First-principles data

Formula & Symmetry & measured & Functional & Result \\
\hline
demicheleite-(Br) (BiSBr) & Pnma & volume 26.00 Å³/atom (diffraction) & optB86b-vdW & atomic volume 27.3 Å^3/atom \\
tetragonal AsLaO4 & #141 & - & PBEsol, Reuss's bound at 300 K & bulk modulus in the Reuss approximation at 300 K calculated with the PBEsol functional 108 GPa \\